We ran DFT (LDA) on In substituting for Ga (next to 1 As and 3 P) in Ga2AlP2As in P3m1 (1 in 8) and found that its lattice parameter a is 3.903 Å, its length of lattice vector c is 9.544 Å, its avg. dopant–NN distance (4 neighbors) is 2.512 Å and its volume change per atom is 1.973 %.

We ran PBE+D3(BJ) on the point defect Sb_Se (next to 3 Mo) in trigonal NbMoS₂Se₂ in P3m1 (1-in-8 replacement) and found that its lattice parameter a is 3.296 Å, its length of lattice vector c is 12.21 Å, its avg. dopant–NN distance (3 neighbors) is 2.781 Å and its volume change per atom is 0.238 %.

When the point defect Cl_Te (site 1 of 2) in trigonal Mg₃STe₂ in P3m1 (1-in-8 replacement) is calculated with DFT-PBEsol, the lattice parameter a is 4.323 Å, the length of lattice vector c is 10.75 Å, the avg. dopant–NN distance (4 neighbors) is 2.674 Å and the volume change per atom is -1.524 %.

We ran DFT-PBE on Fe substituting for Ru in marcasite-type RuTe2 in Pnnm (1 in 8) (remark: doubtful) and found that its lattice parameter a is 5.337 Å, its lattice parameter b is 6.440 Å, its length of lattice vector c is 4.043 Å, its avg. dopant–NN distance (6 neighbors) is 2.596 Å and its volume change per atom is -1.045 %.

We ran DFT-PBE on BaSrPd4As4 in C2/m and found that its lattice parameter a is 11.34 Å, its lattice parameter b is 4.492 Å and its length of lattice vector c is 9.012 Å.

When orthorhombic In₂AlN₃ in Cmc2₁ is calculated with DFT-PBE, the lattice parameter a is 3.405 Å, the lattice parameter b is 17.92 Å and the length of lattice vector c is 5.516 Å.

We ran DFT-PBEsol on Ag and found that its lattice parameter a is 4.053 Å, its mass per unit volume is 10.77 g/cm³, its average nearest-neighbour interatomic distance is 2.866 Å and its smallest interatomic separation is 2.866 Å. As measured, it has a = 4.086 Å (fcc, 298 K) and a density of 10.5 g/cm³ (cubic close-packed).

When the point defect As_S in cubic HfOS in P2₁3 (1-in-8 replacement) is calculated with DFT-PBEsol, the lattice parameter a is 5.646 Å, the avg. dopant–NN distance (11 neighbors) is 2.938 Å and the volume change per atom is 0.862 %.

We ran DFT-PBE on monoclinic Li₂CoTiO₄ in C2/m and found that its lattice parameter a is 9.898 Å, its lattice parameter b is 2.942 Å, its length of lattice vector c is 5.118 Å, its mass per unit volume is 4.179 g/cm³, its average nearest-neighbour interatomic distance is 2.027 Å and its β (conventional cell) is 100.1 deg.

We ran DFT-r2SCAN on rhombohedral ordered In₀.₂Ga₀.₆Al₀.₂P in R3m and found that its lattice parameter a is 3.919 Å, its length of lattice vector c is 48.15 Å, its mass per unit volume is 3.935 g/cm³, its average nearest-neighbour interatomic distance is 2.375 Å and its smallest interatomic separation is 2.346 Å.

We ran DFT-r2SCAN on L11 NiCu and found that its lattice parameter a is 2.481 Å and its length of lattice vector c is 12.25 Å.

We ran DFT-PBEsol on the point defect Ga_Si (next to 4 Ge) in rhombohedral ordered Sn₀.₁Ge₀.₇Si₀.₂ in R3m (Ga doping level: 25%) and found that its lattice parameter a is 4.025 Å, its length of lattice vector c is 50.08 Å, its avg. dopant–NN distance (4 neighbors) is 2.459 Å and its volume change per atom is 0.550 %.

We ran DFT-PBE on the point defect Ge_As (next to 3 Bi) in rhombohedral Bi₃As₅ in R3m (Ge doping level: 20%) and found that its lattice parameter a is 8.175 Å.

We ran DFT (LDA) on orthorhombic W₂MoSi₆ in C222 and found that its lattice parameter a is 4.552 Å, its lattice parameter b is 7.891 Å and its length of lattice vector c is 6.558 Å.

We ran DFT-PBEsol on trigonal Hf₂TaC₃ in P-3m1 and found that its lattice parameter a is 3.214 Å and its length of lattice vector c is 7.891 Å.

We ran DFT-PBEsol on a free-standing 2D crystal of GaSe and found that its lattice parameter a is 3.752 Å and its vertical height h between the lowest and highest atoms is 4.809 Å.

When O substituting for N (site 1 of 3) in HfZr4N5 in C2/m (1 in 15) is calculated with DFT-PBEsol, the lattice parameter a is 5.561 Å, the lattice parameter b is 3.212 Å, the length of lattice vector c is 13.26 Å, the avg. dopant–NN distance (6 neighbors) is 2.347 Å and the volume change per atom is 0.089 %.

We ran DFT-PBE on delafossite AgInO₂ in R-3m and found that its lattice parameter a is 3.340 Å, its length of lattice vector c is 19.09 Å, its mass per unit volume is 6.882 g/cm³, its average nearest-neighbour interatomic distance is 2.127 Å and its smallest interatomic separation is 2.098 Å. In experiments on AgInO2 (R-3m), a = 3.277, c = 18.878 Å (diffraction).

When zinc-blende ScN is calculated with DFT-r2SCAN, the lattice parameter a is 4.872 Å, the mass per unit volume is 3.387 g/cm³, the average nearest-neighbour interatomic distance is 2.110 Å and the smallest interatomic separation is 2.110 Å. Experimentally, ScN (cubic, Fm-3m) has a density of 4.21 g/cm³ (theoretical (fully dense) density).

When Zn substituting for Ga in wurtzite GaP in P63mc (5.56% Zn) is calculated with DFT-PBEsol, the lattice parameter a is 3.821 Å, the length of lattice vector c is 6.328 Å, the avg. dopant–NN distance (4 neighbors) is 2.334 Å and the volume change per atom is -0.317 %.

We ran DFT-PBEsol on GeSc2SeTe3 in Imm2 and found that its lattice parameter a is 5.710 Å, its lattice parameter b is 5.802 Å, its length of lattice vector c is 11.22 Å, its mass per unit volume is 5.576 g/cm³, its average nearest-neighbour interatomic distance is 2.755 Å and its smallest interatomic separation is 2.590 Å.

When ZrZn2Al in P4/mmm is calculated with DFT-PBEsol, the lattice parameter a is 4.004 Å and the length of lattice vector c is 4.047 Å.

We ran DFT-PBE on wurtz-stannite Li₂CdSnS₄ and found that its lattice parameter a is 8.054 Å, its lattice parameter b is 7.048 Å and its length of lattice vector c is 6.592 Å. In the lab, Li2CdSnS4 (Pmn21) shows a = 7.955, b = 6.968, c = 6.489 Å (296 K, diffraction, on the paper's own axes).

We ran r2SCAN+D3(BJ) on monoclinic AgP₂VSe₆ in C2 and found that its lattice parameter a is 6.340 Å, its lattice parameter b is 10.99 Å, its length of lattice vector c is 6.950 Å, its mass per unit volume is 4.985 g/cm³, its average nearest-neighbour interatomic distance is 2.297 Å and its β (conventional cell) is 107.1 deg. Measurements on AgP2VSe6 (C2) find a = 6.34, b = 11.02, c = 6.982 Å (on the paper's own axes).